| crystal | symmetry | case | theory | remark | result | measured |
|---|---|---|---|---|---|---|
| Ti3Ni13 | P-6m2, no. 187 | vanadium on the Ti site (site 1 of 2), doped with 16.7% vanadium | DFT (r2SCAN) | - | density of states within about 0.4 eV of the Fermi level 0.796 states/eV per atom; spin polarisation near the Fermi level -46.70 %; net spin moment of the cell 5.481 μB; largest spin moment on one atom 0.912 μB | - |
| W5Ta3Mo | Imm2, no. 44 | - | EAM (force field) | - | volume 16 Å³ per atom | - |
| Y4RuCu2Zn | R-3m, no. 166 | Fe on the Cu site, site fraction 1/8 | DFT (r2SCAN) | - | lattice constant a 4.902 Å; lattice constant c 23.98 Å; mean distance from the doped site to its 14 nearest neighbours 3.164 Å; change in volume per atom -0.637 % | - |
| CaCuAs(110) | I4_1md, no. 109 | 7.2 Å thick film | r2SCAN+D3(BJ)-ATM+SOC | - | ionization potential 4.1 eV | - |
| VOF2 | Pnn2 | S substituting for O, 1 in 8 | optPBE-vdW | - | net spin moment of the cell 7.998 μB; largest spin moment on one atom 1.150 μB | - |
| RhPd3Te6 | R3, no. 146 | neutral H in an interstitial position, calculated in a cell of 30 atoms | TM | - | density of states within about 0.4 eV of the Fermi level 0.523 states/eV per atom | - |
| CaMgSb2 | - | (100) film, about 9 Å thick ({100} on the underlying tetragonal axes), with Zn for the outermost Mg | HISS | - | calculated band gap 0.7 eV | - |
| Sr2Si3 | Cmcm, no. 63 | - | GAM | - | density of states within about 0.4 eV of the Fermi level 0.489 states/eV per atom | - |
| InAl3As3Sb(11-20) | P3m1, no. 156 | 8.3 Å thick film | N12-SX | - | calculated smallest direct gap 2.021 eV | - |
| Sc2Pd2Sn | P4/mbm | Ga substituting for Sn, 1 in 6 | optPBE-vdW | - | density of states within about 0.4 eV of the Fermi level 0.608 states/eV per atom | - |
| RuCuZn2 | C2/m, no. 12 | neutral O in an interstitial position, 36-atom cell, μi = μi(pure element) | hybrid DFT (HSE06) | doubtful: it includes the strain energy of another functional's geometry | defect formation energy 0.0 eV | - |
| Y6BiSe5 | C2/m | Te substituting for Se (site 2 of 3), 1 in 15 | DFT (LDA) | - | density of states within about 0.4 eV of the Fermi level 0.463 states/eV per atom | - |
| RbLiTe | P4/nmm | Ba substituting for Rb, 1 in 16 | HISS | - | calculated widest gap near the Fermi level 3.248 eV; largest spin moment on one atom 0.026 μB | - |
| CaY2Cu6 | P6/mmm, no. 191 | neutral interstitial Cu, calculated in a cell of 27 atoms | DFT (LDA) | - | density of states within about 0.4 eV of the Fermi level 0.583 states/eV per atom | - |
| RbCeSe2 | R-3m, no. 166 | - | DFT (r2SCAN) | - | volume 33 Å³ per atom | volume 32.86 Å³/atom (153 K, diffraction) |
| α-Ga2O3(0001) | - | 9.0 Å thick film | rSCAN | doubtful: it includes the strain energy of another functional's geometry | surface energy 1.3 J/m² | - |